Simulation summary

Compound & Space group & Case & Theory & Atomic volume [Å^3/atom] & experiment \\
\hline
hexagonal As1 Fe1 Mn1 & P$\bar{6}$2m & (0001) biaxial strain, ε = -1% & PET-OMat-S (machine-learned potential) & 13 & unstrained As1 Fe1 Mn1 (P-62m): volume = 13.38 Å³/atom (diffraction) \\
TaVO5 & I4mm & - & PET-MAD-S 1.6 (machine-learned potential) & 17 & TaVO5 (Pnma): volume = 16.19 Å³/atom (diffraction) \\
monoclinic Hg2 Pb2 S1 Se3 & Pm & - & PET-OMat-S (machine-learned potential) & 30 & - \\
cubic BaSnO$_3$ & Pm$\bar{3}$m & - & SevenNet-l3i5 (machine-learned potential) & 15 & volume = 13.87 Å³/atom (diffraction) \\
rhombohedral Cd4 K1 P3 & R$\bar{3}$m & (0001) biaxial strain, ε = +1.5% & PET-OMAD-S (machine-learned potential) & 24 & unstrained Cd4 K1 P3 (R-3m): volume = 24.20 Å³/atom (200 K, diffraction) \\
CuAu-ordered Ga$_2$SbAs & P$\bar{4}$m2 & (100) biaxial strain, ε = -0.8% & DFT-PBEsol & 25 & - \\
hexagonal Al3 C4 Zr2 & P6$_3$/mmc & - & DFT-r2SCAN & 12 & - \\
trigonal C1 Hf1 N2 Zr2 & P$\bar{3}$m1 & - & MACE-MPA-0 (machine-learned potential) & 12 & - \\